Computed values

Task: estimate the r²SCAN result for Sc3SbTe3 (Pm-3m) (temperature: 300).
Answer: four-phonon (4ph) share of scattering among the phonons responsible for heat transport at room temperature from the Peierls–Boltzmann equation in r2SCAN 11.3 % and phonon mean-free-path at a normalised accumulated thermal conductivity of 0.5 at room temperature (Peierls–Boltzmann equation, r²SCAN) 19.0 nm

Task: estimate the r²SCAN result for the (111) surface of O7Sc2Sn2 (P21/c, No. 14).
Answer: VBM depth below vacuum 6.8 eV

Task: estimate the r²SCAN result for L10 FePd.
Answer: hyperbolic bandwidth 0.00 eV, chroma C* 4, L* 82, red–green coordinate a* 1, colour coordinate b* 4 and lowest of the three principal plasma energies 6.79 eV

Task: estimate the r2SCAN+rVV10 result for As2Cd (I4122, No. 98).
Answer: formation energy from the elements -0.1 eV per atom
When it is measured, the formation enthalpy is -18 kJ/mol, or -0.0622 eV/atom.

Task: estimate the revTPSS result for CaNi3 (R-3m, No. 166).
Answer: formation energy from the elements -0.1 eV per atom

Task: estimate the r2SCAN+rVV10 result for the (131) surface of NbMo5 (Cmmm).
Answer: surface formation energy 3.3 J/m2

Q: What does r²SCAN give for Cu4P2Sm (P42/mnm, No. 136)?
A: The compression modulus is 129 GPa.

Task: estimate the a fit to the RPA's screening (on r2SCAN's bands) result for O6SeY2 (P212121, No. 19).
Answer: inverse range of the dielectric screening 1.44 Å⁻¹

Task: estimate the r²SCAN result for MgCu4Sn (F-43m).
Answer: plasma frequency anisotropy ωp,mid/ωp,max along the principal axes 1, total solar absorptance of a smooth, flat surface 33 %, visible light transmission (VLT) at 10 nm film thickness 14 %, quasi-static Q_LSPR (−ε1/ε2) at 633 nm 0.72, 633 nm reflectivity 76 % and polarization-dependent reflectance difference (633 nm) 0 points

Task: estimate the HSE06 fit to orders, Monte Carlo result for Mn3Rb2Te4 (Ibam, No. 72) (transition: Néel).
Answer: T_N (HSE06, fit to magnetic configurations) 151 K

Task: estimate the HSE06+D3 result for Bi2S3 (R-3m, No. 166).
Answer: calculated smallest valence-to-conduction band separation at the same k-point 1.11 eV, ρ 6.90 g/cm³ and energy relative to the most stable decomposition products 49 meV atom⁻¹
In the lab, Bi2S3 (Pnma) shows a smallest direct gap of 1.7 eV (electrodeposited film) and a density of 6.82 g/cm³.

Q: What does r²SCAN give for Li3Pb (Fm-3m, No. 225)?
A: The average volume per atom is 19 Å³/atom.
In the lab, Li3Pb (Fm-3m) shows a volume of 18.69 Å³/atom (diffraction).

Task: estimate the HSE06 result for SrZr4O9 (P4/n).
Answer: formation energy from the elements -3.4 eV per atom

Q: What does r²SCAN give for RbScO2 (R-3m)?
A: The compression modulus is 106 GPa.

Q: What does rev-vdW-DF2 give for Y8CN3 (R-3m)?
A: The net magnetic moment μ is 0.0 Bohr magnetons per atom.

Task: estimate the r²SCAN result for AuMgY (P-62m, No. 189).
Answer: average volume per atom 23 Å³/atom

Q: What does r²SCAN give for NZr4 (Cmce, No. 64)?
A: The net magnetic moment μ is 0.0 Bohr magnetons per atom.

Q: What does Boltzmann transport at a constant relaxation time (r2SCAN's bands fitted to HSE06's, with spin-orbit coupling) give for chalcostibite CuS2Sb (temperature: 600, bands: hse06, doping: 19)?
A: The n-type Seebeck coefficient S (10¹⁹ cm⁻³, 600 K, CRTA) is -504 μV/K, the conductivity effective mass m*c for 10¹⁹ cm⁻³ n-type doping at 600 K is 0.64 m_0, the Nv*K* for 10¹⁹ electrons/cm³ at T = 600 K is 7.9, the n-type PF_max (600 K, τ = 10 fs) is 66.9 μW/(cm K²), the n-type PF_max (best axis, 600 K, τ = 10 fs) is 115.7 μW/(cm K²) and the ratio of the maximum n-type power factor along the best axis to the worst-axis power factor at the same carrier concentration and 600 K is 11.9.

Q: What does Eliashberg theory (on r2SCAN's linear response, with PBEsol's spin-orbit correction) give for HgRhTl3 (Pm-3m, No. 221)?
A: The linear specific heat coefficient γel (r2SCAN, incl. any SOC correction) is 6.92 mJ/(mol K²), the anisotropic Eliashberg Tc (r2SCAN, with any spin-orbit correction) is 0.4 K, the electron-phonon coupling parameter λel-ph is 0.50, the isotropic Migdal–Eliashberg critical temperature is 0.3 K, the clean-limit London penetration depth (r2SCAN, with any spin-orbit correction) is 62 nm and the ξ_clean (r²SCAN, incl. spin-orbit coupling correction, if any) is 1832 nm.

Task: estimate the ensemble Monte Carlo (on r2SCAN's valleys corrected by HSE06, with an input set by hand) result for iridarsenite (As2Ir) (bands: hse06, direction: fastest, kelvin: 300, field: 100, length: 50, height: 0.01) (remark: with an input chosen by hand).
Answer: electron drift velocity under an applied field of 100 kV/cm 0.28 10⁷ cm/s, average electron energy at 100 kV/cm 0.061 eV, electron v_avg from x = 0 to 50 nm under an applied field of 100 kV/cm 0.28 10⁷ cm/s and electron mobility parallel to the electric field (Monte Carlo) 40 cm²/(V s)

Task: estimate the r2SCAN+rVV10 result for O3RbTiTl (Cmcm, No. 63).
Answer: largest principal value of the r2SCAN BTE lattice thermal conductivity tensor at room temperature 2.88 W/m·K

Q: What does r²SCAN give for Hg2In2Sr (I4/mmm, No. 139)?
A: The r2SCAN plasma frequency is 5.84 eV, the r2SCAN square-wire resistivity ρ (w = 8 nm, T = 300 K) is 33.4 μΩ cm, the phonon-limited resistivity at 77 K from the Ziman formula (r2SCAN) is 4.76 μΩ cm, the Drude relaxation time at room temperature (r2SCAN) is 7.0 fs, the phonon-limited temperature coefficient of resistivity α (r2SCAN, 300 K) is 0.339 % per K and the resistivity anisotropy ρ_max/ρ_min (r2SCAN) is 1.46.

Q: What does r2SCAN+U give for glaucochroite (CaMnO4Si)?
A: The net magnetic moment μ is 0.0 Bohr magnetons per atom.

Q: What does Boltzmann equation in r2SCAN+U give for LiMnO4V (Cmcm, No. 63) (temperature: 300)?
A: The mean phonon Γ/ω at room temperature (r2SCAN+U BTE) is 4.23 % and the proportion of κ_lat due to intermode phonon tunnelling at room temperature (Boltzmann transport, r²SCAN+U) is 6.77 %.

Task: estimate the r²SCAN result for CdGeLi2O4 (Pmn21, No. 31).
Answer: formation energy from the elements -1.9 eV per atom

Task: estimate the phonons alone in r2SCAN, at 300 K result for BaSi (Cmcm, No. 63) (spin-orbit: if heavy).
Answer: phonon-limited electrical resistivity at room temperature (r2SCAN, including any spin-orbit correction) 69.55 μΩ cm and conduction-electron mean free path at room temperature calculated with r2SCAN plus any correction for spin-orbit interaction 11.2 nm

Q: What does G0W0@r2SCAN give for zincblende Ge0.5Si0.5?
A: The G₀W₀ onset energy for fast impact ionization by hot electrons is 5.07 eV, the calculated G0W0 band gap used for the impact ionization rates is 1.25 eV, the hole energy at the onset of rapid impact ionization from G₀W₀ is 5.0 eV and the hot-electron lifetime 15 eV above the conduction band edge (G0W0) is 0.49 fs.
Experiment gives Ge0.5Si0.5 (alloy, amorphous) an optical gap of 1.45 eV (film, hydrogenated a-Si,Ge:H, about 50 at.% Ge, glow discharge, Tauc plot).

Q: What does AMSET without the carriers' screening of phonons (r2SCAN's bands fitted to HSE06's, with spin-orbit coupling) give for Ruddlesden-Popper Ba2SnO4 (I4/mmm)?
A: The μn at 900 K from AMSET is 8 cm²/(V s), the n-type PF_max at 900 K calculated with AMSET is 1.9 μW/(cm K²), the S (AMSET, ne = 10¹⁹ cm⁻³, T = 900 K) is -303 μV/K, the zT_max (n-type, 900 K, assumed κ_lat) is 0.15, the second-best-axis μn at 900 K computed with AMSET is 8 cm²/(V s) and the Fröhlich scattering rate for electrons in the pristine material at 900 K is 545.9 per ps.

Task: estimate the r2SCAN, from the Fermi surface result for LuPtSi2 (Cmcm).
Answer: average plasma frequency ωp 4.73 eV

Task: estimate the r2SCAN+rVV10 result for Mg3O8V2 (C2/m, No. 12).
Answer: average volume per atom 12 Å³/atom

Q: What does r2SCANh give for spinel CdO4Rh2?
A: The net magnetic moment μ is 0.0 Bohr magnetons per atom.

Task: estimate the vdW-DF-cx result for SrSn2P2 (R-3m).
Answer: ρ 5.03 g/cm³, energy relative to the most stable decomposition products -46 meV atom⁻¹ and density of states at the Fermi level 0.04 per eV per atom